Computed values

At the DFT-PBE level, Ba substituting for Cs in hexagonal CsMgCl3 in P63/mmc (1 in 6) shows a lattice parameter along the a axis of 7.422 Å, a unit-cell edge length c of 6.310 Å, a mean dopant–neighbour distance over the 12 closest atoms of 3.739 Å and a ΔV/V (per-atom volumes) of 0.148 %.

At the DFT-PBE level, VTaC2 in R-3m, No. 166 shows a lattice parameter along the a axis of 3.076 Å, a unit-cell edge length c of 14.87 Å, a ρ_calc of 10.46 g/cm^3, a ⟨dNN⟩ of 2.149 Å and a minimum interatomic distance of 2.131 Å.

At the DFT-PBE level, Al at the Ga position (Al_Ga) in indium gallium zinc oxide in R3m, No. 160 (1 in 4) shows a lattice parameter along the a axis of 3.344 Å, a unit-cell edge length c of 26.10 Å, a mean dopant–neighbour distance over the 5 closest atoms of 1.892 Å and a ΔV/V (per-atom volumes) of -1.188 %.

According to DFT-PBEsol, Zn6S5Se in P3m1, No. 156 has a lattice parameter along the a axis of 3.818 Å and a unit-cell edge length c of 18.75 Å.

At the DFT-PBE level, Cs2SnI6 in Fm-3m shows a lattice parameter along the a axis of 12.05 Å. Experimentally, Cs2SnI6 (Fm-3m) has a = 11.628 Å (cubic vacancy-ordered perovskite, powder XRD).

According to DFT-PBE, L21 FeCo2Si has a lattice parameter along the a axis of 5.627 Å. Experimentally, it has a = 5.636 Å.

At the DFT-PBE level, C at the As position (C_As) in wurtzite gallium monoarsenide (25% C) shows a lattice parameter along the a axis of 3.807 Å, a unit-cell edge length c of 6.644 Å, a mean dopant–neighbour distance over the 4 closest atoms of 2.179 Å and a ΔV/V (per-atom volumes) of -13.08 %.

At the DFT-r2SCAN level, Te at the As position (Te_As) (site 3 of 5) in Ga4In3P2As5 in R3m, No. 160 (6.67% Te) shows a lattice parameter along the a axis of 4.129 Å, a unit-cell edge length c of 70.78 Å, a mean dopant–neighbour distance over the 4 closest atoms of 2.773 Å and a ΔV/V (per-atom volumes) of 2.056 %.

According to DFT-PBEsol, Si at the Ga position (Si_Ga) in GaAlAsBi in I212121, No. 24 (under +2% of biaxial strain in the (001) plane ({001} on the underlying tetragonal axes), 25% Si) has a lattice parameter along the a axis of 6.132 Å, a unit-cell edge length b of 6.136 Å, a unit-cell edge length c of 11.58 Å, a mean dopant–neighbour distance over the 4 closest atoms of 2.575 Å and a ΔV/V (per-atom volumes) of -0.658 %.

According to DFT-PBEsol, Nb at the Ti position (Nb_Ti) in titanium monosilicide in Cmmm, No. 65 (12.5% Nb) has a lattice parameter along the a axis of 3.584 Å, a unit-cell edge length b of 4.199 Å, a unit-cell edge length c of 3.794 Å, a mean dopant–neighbour distance over the 12 closest atoms of 2.751 Å and a ΔV/V (per-atom volumes) of 1.133 %.

According to DFT-r2SCAN, Mo at the Ti position (Mo_Ti) in HfTi2CN2 in P-3m1, No. 164 (1 in 8) has a lattice parameter along the a axis of 3.123 Å, a unit-cell edge length c of 7.497 Å, a mean dopant–neighbour distance over the 6 closest atoms of 2.231 Å and a ΔV/V (per-atom volumes) of 0.278 %.

At the DFT-PBEsol level, rhombohedral nickel sulphide shows a lattice parameter along the a axis of 9.409 Å and a unit-cell edge length c of 3.094 Å. When it is measured, a = 9.607, c = 3.143 Å (millerite).